DFT results

Formula	Space group	Case	Theory	Remark	Result	observed
TiMoN2	P-6m2	-	r2SCAN	-	electronic density of states near the Fermi level (within about 0.4 eV) 0.295 states/eV per atom	-
WVSe4	P-6m2	Sc substituting for W, 1 in 4	PBE+D3(BJ)	-	electronic density of states near the Fermi level (within about 0.4 eV) 0.505 states/eV per atom; spin polarization near the Fermi level -11.56 %; total spin moment ms of the cell 3.639 Bohr magnetons; largest atomic spin magnetic moment 0.894 Bohr magnetons	-
theta-alumina	-	(100) facet, 11.6 Å thick	BLYP	doubtful: it includes the strain energy of another functional's geometry	E_surf 0.6 J/m^2	Al2O3 (phase not stated): mean surface energy = 0.905 J/m² (face)
MoSi2-type PdTi₂	I4/mmm, #139	-	PBEsol	-	electronic density of states near the Fermi level (within about 0.2 eV) 0.619 states/eV per atom; average Fermi velocity 4.235 10⁵ m/s	-
monoclinic GeSi₂N₄	Cc, #9	C_N center (site 4 of 4), 1 out of 16	PBEsol	-	substitutional energy 3.2 eV	-
half-Heusler NiMnSb	F-43m	Cu substituting for Ni, 25% Cu	PBEsol	-	electronic density of states near the Fermi level (within about 0.4 eV) 0.307 states/eV per atom; total spin moment ms of the cell 16.97 Bohr magnetons; largest atomic spin magnetic moment 3.685 Bohr magnetons	-
TaNbO5	Cm	(010) surface, 3.9 Å film	PBEsol	-	VBM depth below vacuum 6.5 eV	-
cubic ScB₁₂ (scandium dodecaboride)	Fm3̄m, #225	(001) facet, 7.4 Å thick	r2SCAN+rVV10	-	work function φ 5.4 eV	-
cubic MgSrBaTeO₆	F4̄3m, #216	neutral V_Te center, 40 atoms per supercell	PBEsol	-	total spin moment ms of the cell 6.002 Bohr magnetons; largest atomic spin magnetic moment 0.684 Bohr magnetons	-
N-phase sodium niobate	-	(112̄0) facet, 8.2 Å thick	PBE0@PBE	-	calculated Eg (direct) 5.564 eV	bulk NaNbO3 (Pbcm): smallest direct gap = 4.45 eV (295 K, spectroscopic ellipsometry)
monoclinic intermetallic NiCu₄	C2/m, #12	(100) facet, 3.6 Å thick	LDA	-	work function φ 5.2 eV	-
Lu2MnS4	Fd-3m	neutral C interstitial, 28-atom cell	PBEsol	-	total spin moment ms of the cell 17.99 Bohr magnetons; largest atomic spin magnetic moment 4.221 Bohr magnetons	-
trigonal MoTaS₂Se₂	P3m1, #156	neutral Se_Mo center, 24 atoms per supercell, pure elements as reference	PBE+D3(BJ)	-	energy of formation 5.0 eV	-
trigonal ordered In₀.₅Ga₀.₅S₀.₅Se₀.₅	P3m1, #156	neutral V_In center (next to 1 Ga and 3 S), 32 atoms per supercell, pure elements as reference	PBE+D3	doubtful: it includes the strain energy of another functional's geometry	energy of formation 3.3 eV	-
triclinic SbI₃Cl₇F	P1, #1	-	PBE+D3(BJ)	-	average distance from F to the nearest atom 1.928 Å	-
monoclinic AlIn₂PAs₂	Cm, #8	(010) facet, 8.4 Å thick	LDA	-	CBM depth below vacuum 4.1 eV	-
delafossite CuAlO2	R-3m	Zn substituting for Al, under +0.8% of biaxial strain in the (0001) plane, 1 in 7	PBEsol	-	largest atomic spin magnetic moment 0.118 Bohr magnetons	-
monoclinic ordered Sn₀.₃Ge₀.₄Si₀.₃	Cm, #8	P_Si center (site 2 of 3), 1 out of 9	LAK	doubtful: the k-mesh, or the interpolation on it, may be too coarse	substitutional energy 0.0 eV	-
orthorhombic gallium aluminum arsenide GaAl₂As₃	Imm2, #44	neutral V_As center (next to 2 Al and 2 Ga), 30 atoms per supercell	PBEsol	-	average outward movement of the atoms coordinating the defect site -0.269 Å; largest atomic shift in the host crystal 0.354 Å	-
Na2Mg2SbAs	Pmma	Te substituting for Sb, 1 in 4	PBEsol	-	substitutional energy 0.1 eV	-
orthorhombic WNbSSe₃	Pmm2, #25	-	r2SCAN+rVV10	-	electronic density of states near the Fermi level (within about 0.4 eV) 0.383 states/eV per atom	-
monoclinic SiGe₂N₄	P2₁/m, #11	(010) facet, 7.6 Å thick	PBE0@PBE	-	CBM depth below vacuum 4.1 eV	-
GeSb2Te4	R-3m	Bi substituting for Ge, 1 in 4	rev-vdW-DF2	doubtful: it includes the strain energy of another functional's geometry	substitutional energy -0.3 eV	-
hafnium zirconium tantalum selenide HfZrTaSe₆	-	ultrathin sheet	PBE	-	electronic density of states near the Fermi level (within about 0.4 eV) 0.325 states/eV per atom	-
rhombohedral ordered In₀.₅GaAl₀.₅O₃	R3, #146	-	LDA	-	cell length a 5.016 Å; c lattice constant 13.43 Å	-
hexagonal AlTi₆SiC₄	P6̄m2, #187	B_C center (site 1 of 2), 1 out of 16	MACE-MPA-0 (machine-learned potential)	-	substitutional energy 1.5 eV	-
orthorhombic Mg₂SnO₄ (magnesium orthostannate)	Pbam, #55	(100) facet, 13.0 Å thick	PBE+D3	-	CBM depth below vacuum 4.8 eV	-
Si4GeSn3	P2	Bi substituting for Si (site 1 of 3), 25% Bi	r2SCAN	-	electronic density of states near the Fermi level (within about 0.4 eV) 0.175 states/eV per atom	-
trigonal ordered Ge₀.₅SiSn₀.₅C	P3m1, #156	neutral V_Sn center, 24 atoms per supercell	revTPSS	-	electronic density of states near the Fermi level (within about 0.4 eV) 0.242 states/eV per atom	-
monoclinic TiAl₃ (titanium trialuminide)	C2/m, #12	-	PBEsol	-	electronic density of states near the Fermi level (within about 0.4 eV) 0.588 states/eV per atom	-
monoclinic hafnium tin selenide HfSn₂Se₆	C2/m, #12	neutral Cuᵢ center, 27 atoms per supercell, pure elements as reference	MACE-MPA-0+D3(BJ) (machine-learned potential)	-	energy of formation -0.1 eV	-
Be4NiSi	F-43m	Ge substituting for Be, 1 in 16	RPBE	doubtful: it includes the strain energy of another functional's geometry	substitutional energy 2.8 eV	-